Calculated properties

crystal & symmetry & system & functional & result & experimental value \\
\hline
Sr₂Ca₂Mg₂P₂BiSb & #8 & - & CAM-B3LYP+SOC & calculated lowest direct band-gap energy E_dir 3.715 eV & - \\
ordered Mg₀.₅Cd₀.₂₅Zn₀.₂₅O & #160 & - & DFT-HSE06 & calculated lowest direct band-gap energy E_dir 3.071 eV & - \\
AuAl₂S₃I & #8 & - & DFT-HSE06 & calculated lowest direct band-gap energy E_dir 2.431 eV & - \\
3C-SiC & F-43m & - & DFT (LDA) & calculated lowest direct band-gap energy E_dir 4.537 eV & smallest direct gap = 6.0 eV (3C, 298 K) \\
GaAl₅SbAs₅ & #156 & -3% biaxial strain parallel to (0001) & DFT-HSE06 & calculated lowest direct band-gap energy E_dir 1.060 eV; total energy per atom referenced to zero strain 23.00 meV/atom; mean in-plane normal stress in the tension-positive convention -5.355 GPa & - \\
BeCdZn₂S₄ & #160 & ε_biax = +3% in the (0001) plane, all other strains zero & DFT-HSE06 & calculated lowest direct band-gap energy E_dir 2.840 eV & - \\
ZrPt₃S₈ & #164 & in the Hf₃ZrS₈ lattice & HSE06+D3(BJ) & calculated lowest direct band-gap energy E_dir 1.559 eV & - \\
BeZn₃S₄ & #160 & under uniaxial strain of +2.4% in the [11̄00] direction, other dimensions fixed & rev-vdW-DF2 & calculated lowest direct band-gap energy E_dir 2.363 eV & - \\
ordered CuIn₀.₅Ga₀.₅O₂ & #10 & - & DFT (LDA) & calculated lowest direct band-gap energy E_dir 0.760 eV & - \\
Ga₂AlPAs₂ & #156 & - & DFT-HSE06 & calculated lowest direct band-gap energy E_dir 1.990 eV & - \\
Be3Zn3S5Se & P3m1 & -2% biaxial strain in the (0001) plane & DFT-r2SCAN & calculated lowest direct band-gap energy E_dir 2.644 eV & - \\
Sn₂TiS₅Se & #8 & - & DFT-HSE06 & calculated lowest direct band-gap energy E_dir 1.330 eV & - \\
InAlO₃ & #160 & uniaxially strained by +0.5% along [112̄0] & DFT-r2SCAN & calculated lowest direct band-gap energy E_dir 3.115 eV & - \\
cubic MgO₂ & - & - & M08-HX & calculated lowest direct band-gap energy E_dir 9.847 eV & MgO2 (Pa-3): optical gap = 4.41 eV (nanostructure, UV-Vis absorption) \\
In3P2As & C222 & - & HISS & calculated lowest direct band-gap energy E_dir 1.347 eV & - \\
CsAuF₆ & #148 & -3% biaxial strain parallel to (101̄0) & GAM & calculated lowest direct band-gap energy E_dir 2.307 eV & - \\
Fr2AgBiBr2Cl4 & I4/mmm & - & DFT-r2SCAN & calculated lowest direct band-gap energy E_dir 3.034 eV & - \\
BeZn₂CdSeTe₃ & #6 & - & DFT (LDA) & calculated lowest direct band-gap energy E_dir 0.694 eV & - \\
cubic BAs & F-43m & - & DFT-HSE06 & calculated lowest direct band-gap energy E_dir 4.124 eV & smallest direct gap = 4.12 eV (zinc blende, 300 K, spectroscopic ellipsometry) \\
LiIn₂PS₂ & #119 & - & DFT-HSE06 & calculated lowest direct band-gap energy E_dir 2.174 eV & - \\
Ba3Au2Zn2As4 & P-3m1 & - & revPBE0 & calculated lowest direct band-gap energy E_dir 0.563 eV & - \\
Cd₄Mg₂Se₅Te & #156 & at 0.5 GPa & DFT-r2SCAN & calculated lowest direct band-gap energy E_dir 0.693 eV & - \\
Ta₃Mn₃Ir₃Al₂Tl & #44 & ε_biax = -2.25% in the (001) plane, all other strains zero & DFT-HSE06 & calculated lowest direct band-gap energy E_dir 1.451 eV; total energy per atom referenced to zero strain 27.54 meV/atom; mean in-plane normal stress in the tension-positive convention -14.14 GPa & - \\
Ca₄PCl₅ & #12 & - & DD-RSH-CAM & calculated lowest direct band-gap energy E_dir 4.024 eV & - \\